Computed values

monoclinic LaTaO4 [P21/c] by DFT (PBE) -> lattice constant a 7.764 Å, lattice constant b 5.591 Å, lattice constant c 7.862 Å; vs expt.: a = 7.63, b = 5.579, c = 7.822 Å (monoclinic P21/c, ceramic, 303 K, powder diffraction, on the paper's own axes)
Al1 Co1 Pt1 Ti1 [Pmmm], nickel at the platinum position, x_Ni = 25% by DFT (PBEsol) -> lattice constant a 3.213 Å, lattice constant b 3.999 Å, lattice constant c 4.132 Å, mean distance from the doped site to its 12 nearest neighbours 2.641 Å, change in volume per atom -1.624 %
Al1 As1 P1 Tl1 [Pmm2], tin at the phosphorus position, 1 in every 8 substituted by DFT (PBEsol) -> lattice constant a 4.133 Å, lattice constant b 4.149 Å, lattice constant c 5.908 Å, mean distance from the doped site to its 4 nearest neighbours 2.690 Å, change in volume per atom 2.234 %
Mg2 S1 Se1 [R3m] by DFT (PBE) -> lattice constant a 4.128 Å, lattice constant c 40.53 Å, density 2.660 g/cm³, mean distance to the nearest neighbour 2.505 Å, shortest distance between two atoms 2.464 Å
zinc-blende SnC, boron at the carbon position, x_B = 12.5% by DFT (PBEsol) -> lattice constant a 5.063 Å, mean distance from the doped site to its 4 nearest neighbours 2.202 Å, change in volume per atom 1.801 %
rutile SnO2 [P42/mnm], gallium at the tin position, 1 in every 8 substituted by DFT (PBEsol) -> lattice constant a 4.758 Å, lattice constant c 3.187 Å, mean distance from the doped site to its 6 nearest neighbours 2.007 Å, change in volume per atom -1.522 %
Ti3Mo3C2N4 [P3m1], O substituting for N (site 1 of 4), 8.33% O by r2SCAN meta-GGA -> lattice constant a 2.928 Å, lattice constant c 16.34 Å, mean distance from the doped site to its 6 nearest neighbours 2.180 Å, change in volume per atom 0.019 %
Hg1 Te1 [F-43m] by DFT (PBEsol) -> lattice constant a 6.518 Å, density 7.874 g/cm³, mean distance to the nearest neighbour 2.822 Å, mean distance from Hg to its 4 nearest neighbours 2.822 Å; vs expt.: a = 6.46 Å, density 8.17 g/cm³
Au1 Mn1 Sn1 [F-43m], zinc at the manganese position, x_Zn = 12.5% by DFT (PBEsol) -> lattice constant a 6.266 Å, mean distance from the doped site to its 4 nearest neighbours 2.705 Å, change in volume per atom 0.186 %
FeCo7 [P4/mmm], Au substituting for Co (site 2 of 4), 7.14% Au by DFT (PBEsol) -> lattice constant a 3.537 Å, lattice constant c 6.989 Å, mean distance from the doped site to its 12 nearest neighbours 2.539 Å, change in volume per atom 4.083 %
Hf1 S3 Se1 Ta1 [P3m1] by PBE+D3(BJ) -> lattice constant a 3.495 Å, lattice constant c 11.70 Å
Br3 Zr1 [P63/mcm], niobium at the zirconium position, 1 in every 6 substituted by PBE+D3(BJ) -> lattice constant a 6.714 Å, lattice constant c 6.126 Å, mean distance from the doped site to its 6 nearest neighbours 2.654 Å, change in volume per atom -1.335 %